Calculated properties

- yttrium monoaluminate in R32: SevenNet-l3i5 (machine-learned potential) elastic constant C44 67.42 GPa, maximum zone-centre vibrational frequency of the computational cell 689.0 cm⁻¹, Hill-averaged Poisson ratio 0.310, polycrystalline longitudinal sound velocity 7.429 km s⁻¹, polycrystalline transverse sound velocity 3.898 km s⁻¹, θD^el 572.2 K; vs experiment: YAlO3 (Pnma): longitudinal speed of sound 8.127 km/s (isotropic value from measured K); YAlO3 (perovskite structure, Pnma): transverse speed of sound 4.57 km/s (polycrystal)
- Hf₄Zr₃TiS₁₆ in P3̄m1: MACE-MPA-0+D3(BJ) (machine-learned potential) elastic constant C44 7.56 GPa, maximum zone-centre vibrational frequency of the computational cell 333.5 cm⁻¹, mixing energy relative to HfZrS₄ and HfTiS₄ in the P3̄m1 structure 1.351 meV per atom
- GeSi₁₁ in P4̄m2: PET-OMat-S (machine-learned potential) elastic constant C44 70.57 GPa
- LaIrCd in P6̄2m: PET-OMat-S (machine-learned potential) elastic constant C44 39.55 GPa, maximum zone-centre vibrational frequency of the computational cell 155.6 cm⁻¹, Hill-averaged Poisson ratio 0.352, polycrystalline longitudinal sound velocity 3.488 km s⁻¹, polycrystalline transverse sound velocity 1.665 km s⁻¹, θD^el 194.9 K